Computed values

When Ta4Nb2Ge3C3 (C2/c, monoclinic) is calculated with r2SCAN meta-GGA, the volume per atom is 14.2 Å³ per atom.
We ran r2SCAN meta-GGA on Sc2PTe (R3m, rhombohedral) and found that its volume per atom is 21.9 Å³ per atom.
We ran r2SCAN+rVV10 on PS (P2_1/c, monoclinic) and found that its volume per atom is 24.0 Å³ per atom. In experiments on PS (C2/c), the volume is 23.57 Å³/atom (diffraction).
When Zr3RhAl3Ge2 (zirconium rhodium aluminum germanide) (P-62m, hexagonal) is calculated with r2SCAN meta-GGA, the volume per atom is 17.3 Å³ per atom.
When Nb12Sn3Te (niobium tin telluride) (Pmmm, orthorhombic) is calculated with r2SCAN meta-GGA, the volume per atom is 18.6 Å³ per atom.
When intermetallic La4Ag2Au5 (P2/m, monoclinic) is calculated with r2SCAN meta-GGA, the volume per atom is 25.5 Å³ per atom.
When CsCoRhCl6 (cesium cobalt rhodium chloride) (C2, monoclinic) is calculated with r2SCAN+U+rVV10, the volume per atom is 28.8 Å³ per atom.
When Ba2TmReO6 (barium thulium rhenium oxide) (Fm-3m, cubic) is calculated with r2SCAN meta-GGA, the volume per atom is 14.4 Å³ per atom.
When intermetallic Sc5HfCu6 (Cmmm, orthorhombic) is calculated with r2SCAN meta-GGA, the volume per atom is 16.9 Å³ per atom.
We ran r2SCAN meta-GGA on intermetallic Co3Ni5 (P2/m, monoclinic) and found that its volume per atom is 10.6 Å³ per atom.
We ran r2SCAN meta-GGA on V6PtAs (vanadium platinum arsenide) (Pm-3, cubic) and found that its volume per atom is 13.5 Å³ per atom.
We ran r2SCAN+U on SrMn(SO4)2 (R-3, rhombohedral) and found that its volume per atom is 12.2 Å³ per atom.
When PrAl3Br12 (praseodymium aluminum bromide) (P3_121, trigonal) is calculated with r2SCAN+rVV10, the volume per atom is 35.1 Å³ per atom.
We ran r2SCAN+rVV10 on Ca4SbAsBr2 (P2/m, monoclinic) and found that its volume per atom is 29.6 Å³ per atom.
We ran r2SCAN meta-GGA on Ca2Co5C4 (calcium cobalt carbide) (Fmmm, orthorhombic) and found that its volume per atom is 10.7 Å³ per atom.
When Ba2SiO2S2 (P2_1/m, monoclinic) is calculated with r2SCAN meta-GGA, the volume per atom is 22.1 Å³ per atom.
We ran r2SCAN+rVV10 on Sr4N2Cl5 (Immm) and found that its volume per atom is 24.3 Å³ per atom.
When C16H13N3O4 (P-1, triclinic) is calculated with r2SCAN+rVV10, the volume per atom is 9.2 Å³ per atom.
When SrCoGe3 (I4mm) is calculated with r2SCAN meta-GGA, the volume per atom is 18.8 Å³ per atom.
We ran r2SCAN+rVV10 on C11H11NO3S2 (P-1, triclinic) and found that its volume per atom is 10.1 Å³ per atom.
When Na3Pu2F8 (sodium plutonium fluoride) (Cmmm, orthorhombic) is calculated with r2SCAN+U, the volume per atom is 14.0 Å³ per atom.
When intermetallic MgAgIn (P-62m, hexagonal) is calculated with r2SCAN meta-GGA, the volume per atom is 20.3 Å³ per atom.
When Sr2CrF6 (strontium chromium fluoride) (P4_2/mnm, tetragonal) is calculated with r2SCAN+U, the volume per atom is 16.9 Å³ per atom.
When K(H2)(SH) (Pmc2_1, orthorhombic) is calculated with r2SCAN+rVV10, the volume per atom is 19.3 Å³ per atom.
We ran r2SCAN meta-GGA on intermetallic NbPd5Zn (P4/mmm, tetragonal) and found that its volume per atom is 15.6 Å³ per atom.
When Ba2ScAu3Sb4 (barium scandium gold antimonide) (P-4m2, tetragonal) is calculated with r2SCAN+rVV10, the volume per atom is 27.1 Å³ per atom.
We ran r2SCAN+rVV10 on K2ErBiSe4 (potassium erbium bismuth selenide) (P2/m, monoclinic) and found that its volume per atom is 28.9 Å³ per atom.
When CaFe2(SeO3)4 (P1, triclinic) is calculated with r2SCAN+U, the volume per atom is 13.7 Å³ per atom.
When SrPbSiS4 (P2_1/m, monoclinic) is calculated with r2SCAN+rVV10, the volume per atom is 24.1 Å³ per atom.
We ran r2SCAN meta-GGA on MnPd3Ag (P21/m) and found that its volume per atom is 15.4 Å³ per atom.
When intermetallic SrPdSn2 (Cmcm, orthorhombic) is calculated with r2SCAN meta-GGA, the volume per atom is 26.3 Å³ per atom.
When Rb4Ni3F10 (I4/mmm) is calculated with r2SCAN+U, the volume per atom is 14.7 Å³ per atom.